## Li2TcF6 in #162
r2SCAN meta-GGA results
largest atom-resolved magnetic moment: 1.75 μB
saturation magnetization: 0.00 T
FM stabilisation energy against the most favourable competing order: -1 meV per magnetic atom

## LuFeGa in #40
r2SCAN meta-GGA results
largest atom-resolved magnetic moment: 2.55 μB
saturation magnetization: 0.00 T
magnitude of the spin polarisation P at the Fermi energy: 0.0 %
FM stabilisation energy against the most favourable competing order: -4 meV per magnetic atom

## CrOF in Pca21
r2SCAN+U results
largest atom-resolved magnetic moment: 2.33 μB
saturation magnetization: 0.00 T
FM stabilisation energy against the most favourable competing order: -4 meV per magnetic atom

## CrN in #194
r2SCAN meta-GGA results
largest atom-resolved magnetic moment: 2.19 μB
saturation magnetization: 0.00 T
FM stabilisation energy against the most favourable competing order: -422 meV per magnetic atom
measured: CrN (orthorhombic antiferromagnetic, Pnma): ordered moment 2.36 μB (for Cr, neutron diffraction)

## Sr3CoMnO7 in #107
r2SCAN meta-GGA results
remark: the magnetic order is undecided
largest atom-resolved magnetic moment: 2.51 μB
saturation magnetization: 0.00 T
magnitude of the spin polarisation P at the Fermi energy: 0.0 %
FM stabilisation energy against the most favourable competing order: -6 meV per magnetic atom

## Mn4N3 in #221
r2SCAN meta-GGA results
largest atom-resolved magnetic moment: 3.33 μB
saturation magnetization: 0.02 T
magnitude of the spin polarisation P at the Fermi energy: 17 %
FM stabilisation energy against the most favourable competing order: -124 meV per magnetic atom

## Sc6TiIn in #187
DFT (PBE) results
largest atom-resolved magnetic moment: 0.57 μB
saturation magnetization: 0.12 T
magnitude of the spin polarisation P at the Fermi energy: 3 %
FM stabilisation energy against the most favourable competing order: 3 meV per magnetic atom

## OsMoBr6 in Pmm2
r2SCAN+U+rVV10 results
largest atom-resolved magnetic moment: 2.18 μB
saturation magnetization: 0.00 T

## K2Os3O8 in #12
r2SCAN+rVV10 results
largest atom-resolved magnetic moment: 0.57 μB
saturation magnetization: 0.00 T
magnitude of the spin polarisation P at the Fermi energy: 0.0 %
FM stabilisation energy against the most favourable competing order: -30.4 meV per magnetic atom

## Cr3GaC in Pm-3m
r2SCAN meta-GGA results
largest atom-resolved magnetic moment: 2.11 μB
saturation magnetization: 1.39 T
magnitude of the spin polarisation P at the Fermi energy: 1 %
FM stabilisation energy against the most favourable competing order: 15 meV per magnetic atom

## MnRu2P in #225
r2SCAN meta-GGA results
largest atom-resolved magnetic moment: 3.47 μB
saturation magnetization: 0.92 T
magnitude of the spin polarisation P at the Fermi energy: 94 %
FM stabilisation energy against the most favourable competing order: 5 meV per magnetic atom

## VO in #63
r2SCAN meta-GGA results
largest atom-resolved magnetic moment: 2.02 μB
saturation magnetization: 0.00 T

## PdBF7 in #4
r2SCAN meta-GGA results
largest atom-resolved magnetic moment: 0.11 μB
saturation magnetization: 0.02 T
magnitude of the spin polarisation P at the Fermi energy: 41 %
FM stabilisation energy against the most favourable competing order: 7 meV per magnetic atom

## GdAuIn in #189
r2SCAN meta-GGA results
largest atom-resolved magnetic moment: 7.13 μB
magnitude of the spin polarisation P at the Fermi energy: 0.0 %

## NaBa3Ru2O9 in #194
r2SCAN meta-GGA results
largest atom-resolved magnetic moment: 1.17 μB
saturation magnetization: 0.00 T
magnitude of the spin polarisation P at the Fermi energy: 0.0 %
FM stabilisation energy against the most favourable competing order: -21 meV per magnetic atom

## LaAcNiO4 in #107
r2SCAN+U+rVV10 results
largest atom-resolved magnetic moment: 1.60 μB
saturation magnetization: 0.00 T
FM stabilisation energy against the most favourable competing order: -129 meV per magnetic atom

## WCl3 in #148
r2SCAN+U+rVV10 results
largest atom-resolved magnetic moment: 1.89 μB
saturation magnetization: 0.00 T
FM stabilisation energy against the most favourable competing order: -42.5 meV per magnetic atom

## Rb3CrO4 in #11
DFT (PBE) results
largest atom-resolved magnetic moment: 0.72 μB
saturation magnetization: 0.07 T
magnitude of the spin polarisation P at the Fermi energy: 100 %
FM stabilisation energy against the most favourable competing order: 5 meV per magnetic atom

## Bi2Fe2Al2O9 in Pbam
r2SCAN meta-GGA results
largest atom-resolved magnetic moment: 3.87 μB
saturation magnetization: 0.00 T
FM stabilisation energy against the most favourable competing order: -35 meV per magnetic atom

## Mn4OSe3 in #121
BEEF-vdW results
largest atom-resolved magnetic moment: 3.75 μB
saturation magnetization: 0.00 T
FM stabilisation energy against the most favourable competing order: -232 meV per magnetic atom

## MnPa2O6 in C2/c
r2SCAN+U results
largest atom-resolved magnetic moment: 4.35 μB
FM stabilisation energy against the most favourable competing order: -2 meV per magnetic atom

## K2CrRhF6 in Fm-3m
r2SCAN+U results
largest atom-resolved magnetic moment: 2.50 μB
saturation magnetization: 0.39 T
FM stabilisation energy against the most favourable competing order: 27 meV per magnetic atom

## Cr5Ga3 in #140
DFT (PBEsol) results
largest atom-resolved magnetic moment: 1.45 μB
saturation magnetization: 0.00 T
magnitude of the spin polarisation P at the Fermi energy: 0.0 %
FM stabilisation energy against the most favourable competing order: -16 meV per magnetic atom

## MnOs in #62
DFT (PBE) results
largest atom-resolved magnetic moment: 0.80 μB
saturation magnetization: 0.00 T
magnitude of the spin polarisation P at the Fermi energy: 0.0 %
FM stabilisation energy against the most favourable competing order: -1 meV per magnetic atom